Computed values

We ran revTPSS on SnZnSeTe (Pm) (-3% biaxial strain in the (001) plane) and found that its calculated band gap is 0.00 eV.

When RbF (rubidium fluoride) (No. 225) ([110] axis strained by +2%, remaining dimensions unchanged) is calculated with PBE, the energy relative to the unstrained cell is 1.427 meV/atom and the uniaxial stress, positive in tension is 0.944 GPa.

We ran PBE on B2 ZnCu and found that its density of states within about 0.2 eV of the Fermi level is 0.252 states/eV per atom and its mean Fermi velocity is 12.79 10⁵ m/s.

We ran PBE on orthorhombic iridium monosilicide (shear strain of +4.5% between the [100] and [010] directions) and found that its calculated band gap is 0.00 eV.

When ordered Mg0.5Cd0.5Te (No. 156) is calculated with r2SCAN, the volume is 34.4 Å³ per atom.

We ran PBEsol on Be1 O2 Zn1 (No. 12) and found that its energy of formation is -1.82 eV per atom.

We ran PET-MAD-S 1.6 (machine-learned potential) on Mg1 S2 Se1 Zn2 (No. 44) (remark: without LO-TO splitting) and found that its top optical phonon is 348 cm⁻¹.

When Al2B4N5As (P3m1) is calculated with optB88-vdW (remark: doubtful: the k-mesh, or the interpolation on it, may be too coarse), the density of states within about 0.4 eV of the Fermi level is 0.160 states/eV per atom.

We ran PBEsol+SOC on hexagonal close-packed titanium and found that its volume is 16.7 Å³ per atom. Measurements on Ti (P63/mmc) find a volume of 17.64 Å³/atom (diffraction).

We ran PET-OMat-S (machine-learned potential) on MgScLuO4 (Aem2) (at 6 GPa) and found that its volume is 11.3 Å³ per atom.

We ran PBEsol on Nb1 Si2 Ti1 (No. 225) and found that its density of states within about 0.2 eV of the Fermi level is 1.032 states/eV per atom, its mean Fermi velocity is 3.405 10⁵ m/s, its Drude plasma energy (mean over directions) is 5.395 eV and its resistivity times mean free path, ρλ (mean over directions) is 7.531 10⁻¹⁶ Ω m².

We ran SevenNet-l3i5 (machine-learned potential) on Hf1 P2 Sr1 (No. 166) (at 0.5 GPa) and found that its volume is 22.8 Å³ per atom.

We ran LAK on C14 ZrOs2 (-1.2% (0001) biaxial strain) and found that its density of states within about 0.4 eV of the Fermi level is 0.792 states/eV per atom.

When B4 K1 Na7 O10 (No. 1) is calculated with PBE (remark: doubtful), the hole mass (harmonic mean over directions) is 5.660 m_e.

When a sheet of InGaS2 (+1% uniaxial strain along a shortest lattice vector) is calculated with PBEsol, the hole mass (harmonic mean over directions) is 3.347 m_e, the energy relative to the unstrained cell is 0.586 meV/atom and the uniaxial stress, positive in tension is 0.669 N/m.

When In8 N5 P3 (No. 156) (-1.5% (0001) biaxial strain) is calculated with PET-OMat-S+D3(BJ) (machine-learned potential), the volume is 18.7 Å³ per atom.

When Cd1 Mg1 O6 Sn2 (No. 146) (+2% (0001) biaxial strain, out-of-plane dimension fixed) is calculated with PBEsol, the hole mass (harmonic mean over directions) is 2.291 m_e, the energy relative to the unstrained cell is 11.16 meV/atom and the mean in-plane stress, positive in tension is 7.459 GPa.

We ran PBE on ordered MnS0.5Te0.5 (No. 11) (ε_[001] = -2.4%, uniaxial) and found that its longest distance from Mn to its first shell of neighbours is 2.874 Å and its mean transverse strain is 0.637 %.

When Cu2 In1 O4 Sc1 (No. 164) is calculated with PBE, the volume is 13.7 Å³ per atom.

When Au2 S4 Si1 Zn1 (No. 121) (at 4 GPa) is calculated with PET-OMAD-S (machine-learned potential), the volume is 19.2 Å³ per atom.

When Cu1 Mo3 Ta1 W1 (No. 160) is calculated with MACE-MPA-0 (machine-learned potential), the shear modulus (Hill average) is 78.89 GPa, the Young's modulus (Hill average) is 213.5 GPa, the elastic constant C11 is 362.2 GPa, the elastic constant C12 is 214.6 GPa, the elastic constant C13 is 160.7 GPa and the elastic constant C33 is 388.9 GPa.

We ran PBE on TaTiB2 (R-3m) and found that its density is 8.745 g/cm³, its mean distance to the nearest neighbour is 2.277 Å, its lattice constant a is 3.232 Å, its lattice constant c is 15.77 Å and its mean distance from the Ti site to its 6 nearest neighbours is 2.271 Å.

When alpha-ZrSi (Pnma) (+1.5% biaxial strain in the (010) plane, other dimensions held) is calculated with PET-OMAD-S (machine-learned potential), the energy relative to the unstrained cell is 7.279 meV/atom and the mean in-plane stress, positive in tension is 4.355 GPa.

We ran PET-MAD-S 1.6 (machine-learned potential) on pre-perovskite PbTiO3 (I4/m) (+2% uniaxial strain along [001], other dimensions held) and found that its energy relative to the unstrained cell is 3.520 meV/atom and its uniaxial stress, positive in tension is 3.739 GPa.